compound & space group & case & theory & remark & result & measured \\
\hline
MgLiAgTiSe4 & No. 82 & - & DFT (PBEsol) & - & elastic tensor component C33 48.71 GPa; elastic tensor component C44 11.14 GPa; frequency of the highest optical mode at Γ in the computed cell 336.8 cm^-1; mixing energy relative to MgAg2TiSe4 and MgLi2TiSe4 in the I-4 structure -2.488 meV per atom; Poisson's ratio (Voigt–Reuss–Hill average) 0.392; longitudinal wave speed c_L in a polycrystal 3.599 km s⁻¹ & - \\
In2Al & No. 12 & - & DFT (LDA) & - & density of states within about 0.2 eV of the Fermi energy 0.441 states/eV per atom & - \\
YSc2Ni3 & No. 123 & - & PET-OMat-S (machine-learned potential) & - & ΔE_f -0.45 eV atom⁻¹ & - \\
CaPt2Ge2 & No. 139 & - & r2SCAN-L & - & density of states within about 0.2 eV of the Fermi energy 0.497 states/eV per atom & - \\
hexagonal vanadium disilicide & - & +1% (11-20) biaxial strain & hybrid DFT (HSE06) & - & density of states within about 0.2 eV of the Fermi energy 0.381 states/eV per atom; E_strained − E_unstrained 3.906 meV per atom; mean in-plane normal stress in the tension-positive convention 4.924 GPa & - \\
hexagonal molybdenum phosphide & - & - & OFR2 & - & density of states within about 0.4 eV of the Fermi energy 0.412 states/eV per atom & - \\
orthorhombic tridymite (silica) & No. 20 & +1% (100) biaxial strain & DFT (PBEsol) & - & E_strained − E_unstrained 0.799 meV per atom; mean in-plane normal stress in the tension-positive convention 0.817 GPa & - \\
GeSc4STe6 & No. 164 & - & HISS+SOC & - & computed smallest valence-to-conduction band gap at the same k-point 1.494 eV & - \\
Ra3Sr3S2O4 & No. 2 & - & DFT (r2SCAN) & - & mean O–neighbor distance (6 nearest neighbors) 2.848 Å & - \\
ZrTiS6 & No. 6 & +5.4% shear, axes [010] and [001] & HSE06+D3(BJ) & - & computed band-gap energy 1.40 eV & - \\
Cd5Hg2S6Se & No. 44 & - & r2SCAN-L & - & reciprocal of the direction-averaged inverse hole effective mass 0.298 m_0 & - \\
AgCu8 & No. 139 & +1.6% (001) biaxial strain & BEEF-vdW & doubtful & E_strained − E_unstrained 1.796 meV per atom & - \\
Pt3ZrS5Te3 & No. 156 & - & r2SCAN+D3(BJ) & - & ΔE_f -0.67 eV atom⁻¹ & - \\
Ca2H3Br & No. 164 & - & PET-OMat-S (machine-learned potential) & - & minimum optical phonon frequency ω_min at the Γ point (imaginary modes negative) 90.78 cm^-1 & - \\
tetragonal germanium phosphide & No. 107 & - & DFT (r2SCAN) & - & mean atomic volume 17.9 Å^3/atom & GeP (C2/m): volume 20.75 Å³/atom (90 K, diffraction) \\
Be2Si2P3Sb & C2 & - & DFT (r2SCAN) & - & mean atomic volume 18.4 Å^3/atom & - \\